Calculated properties

crystal  space group  case  expt.  method  remark  result
GeC  -  nanosheet, ε = +1.6% along the shortest lattice translation, zero transverse strain  -  GFN1-xTB (tight binding)  without LO-TO splitting  highest-frequency Γ mode without LO–TO splitting 770 1/cm
Mn₃NiN  Pm3̄m  -  -  PBE  -  total magnetic moment per atom 1.80 μB per atom
Mo₃ReS₄Se₄  P6̄m2  under biaxial strain of -1% in the (0001) plane  -  PBE+D3(BJ)  -  atomic volume 18.2 Å³/atom
BaSrZr₂O₆  Amm2  under biaxial strain of +1.5% in the (001) plane  -  rigid-ion Morse (force field)  doubtful  E(ε) − E(0) 6.638 meV/atom; mean biaxial stress (tension positive) 4.743 GPa
TiNbMo₂  Imm2  uniaxial strain ∥ [100]: +0.8%  -  PBE  -  atomic volume 16.5 Å³/atom
Mg₂STe  P3m1  +2.4% equibiaxial strain in (112̄0), other strain components zero  -  PET-OMAD-S (machine-learned potential)  without LO-TO splitting  highest-frequency Γ mode without LO–TO splitting 314 1/cm
Au₂CuSn  P4mm  -  -  PBEsol  -  calculated density 13.81 g/cm3; ⟨d_NN⟩ 2.652 Å; unit cell dimension a 3.553 Å; unit cell dimension c 5.489 Å; mean first-shell distance ⟨R⟩ for the Au site 2.982 Å
ScGaN2  R-3m  -0.5% biaxial strain in the (0001) plane  -  HSE06  -  calculated bandgap 2.65 eV
TaMoN2  P-6m2  -  -  MACE-MPA-0 (machine-learned potential)  -  lowest zone-center optical phonon frequency (negative if imaginary) 141.8 1/cm
SnGeO₄  C2/m  -  -  PBEsol  doubtful  hole effective mass (harmonic mean over directions) 2.930 m_0
NaLaRu₂O₆  I4̄2m  under biaxial strain of +1.6% in the (001) plane  -  PBE  -  maximum local spin moment 1.033 Bohr magnetons; E(ε) − E(0) 5.138 meV/atom; mean biaxial stress (tension positive) 4.305 GPa
B₄N₃P  Imm2  -  -  rSCAN  -  calculated bandgap 0.71 eV
GeSi₇  P3m1  -  -  WC  -  formation enthalpy 0.02 eV per atom
InGa₂Al₂As₅  Cm  uniaxial strain ∥ [010]: -2%  -  PET-OMAD-S (machine-learned potential)  -  E(ε) − E(0) 2.820 meV/atom; uniaxial tensile stress (negative in compression) -1.867 GPa
Al₃As₂Sb  I4̄m2  under biaxial strain of -2% in the (001) plane  -  PET-OMAD-S (machine-learned potential)  -  atomic volume 24.3 Å³/atom
Cd3HgSe4  Cm  -  -  PBEsol  -  calculated density 6.265 g/cm3; ⟨d_NN⟩ 2.633 Å; unit cell dimension a 15.92 Å; unit-cell edge length b 4.316 Å; unit cell dimension c 7.452 Å; lattice parameter β (conventional cell) 117.9 °
HfSnO₄  Cmmm  under biaxial strain of +2% in the (001) plane  -  HSE06@PBE  -  calculated bandgap 3.99 eV
Ga2AlP3  P63mc  -  -  RPBE+D3  -  conduction-band effective mass 0.34 m_0
tetragonal CaTiO₃ perovskite  -  under biaxial strain of +2.4% in the (001) plane  -  rigid-ion Morse (force field)  -  E(ε) − E(0) 10.46 meV/atom; mean biaxial stress (tension positive) 5.963 GPa
B4 MgS  -  -  MgS (Fm-3m): highest zone-centre phonon = 240 cm⁻¹ (infrared spectroscopy)  PBEsol  without LO-TO splitting  highest-frequency Γ mode without LO–TO splitting 337 1/cm
In₂PSb  R3m  -  -  PBE  -  formation enthalpy -0.12 eV per atom
V₂WMoSi₈  Cmm2  -  -  LDA  -  atomic volume 12.8 Å³/atom
Pb₄SnSe₅  I4/mmm  under biaxial strain of +2% in the (001) plane  -  PBE  doubtful: the gap is so narrow that the bands may be inverted  hole effective mass (harmonic mean over directions) 0.140 m_0
rhombohedral LaFeO₃  -  magnetic ordering: ferromagnetic  LaFeO3 (Pnma): formation enthalpy = -1351 kJ/mol (compiled experimental thermochemistry)  WC  doubtful: it includes the strain energy of another functional's geometry  formation enthalpy -2.59 eV per atom
Y₂MoN₂O₂  P6̄m2  at 2.5 gigapascals  -  PBE+U  -  DOS within ~0.2 eV of E_F 0.232 states/eV per atom; maximum local spin moment 0.453 Bohr magnetons
gamma-TiCu  P4/nmm  +1.5% biaxial strain in the (001) plane  unstrained TiCu (P4/nmm): volume = 14.22 Å³/atom (diffraction)  PET-OMAD-S (machine-learned potential)  -  atomic volume 14.0 Å³/atom
SnGe2SiO8  Pmmm  -2% uniaxial strain along [010]  -  PBE  -  unit cell dimension a 2.971 Å; unit-cell edge length b 6.212 Å; unit cell dimension c 6.438 Å; calculated density 5.871 g/cm3; ⟨d_NN⟩ 1.872 Å; shortest Si nearest-neighbour distance 1.744 Å
Ba₂Au₃Sb₃O₈  R32  -  -  PBE  -  calculated density 8.467 g/cm3; ⟨d_NN⟩ 2.268 Å; unit cell dimension a 9.068 Å; unit cell dimension c 11.23 Å; average nearest-neighbor distance at the 4-coordinate Sb site 2.243 Å
wurtzite BeSe  -  -  -  GFN1-xTB (tight binding)  -  second-order elastic constant C44 58.87 GPa
W₄S₂Se₃Te₃  P3m1  -  -  r²SCAN+rVV10  -  calculated density 9.053 g/cm3; ⟨d_NN⟩ 2.559 Å; unit cell dimension a 3.348 Å; unit cell dimension c 26.82 Å; average nearest-neighbor distance at the 6-coordinate W site 2.575 Å
Zr₃GeO₈  Amm2  -  -  MACE-MPA-0+D3(BJ) (machine-learned potential)  without LO-TO splitting  highest-frequency Γ mode without LO–TO splitting 747 1/cm
spinel Y2CdS4  Fd-3m  -  -  r2SCAN  without LO-TO splitting  highest-frequency Γ mode without LO–TO splitting 335 1/cm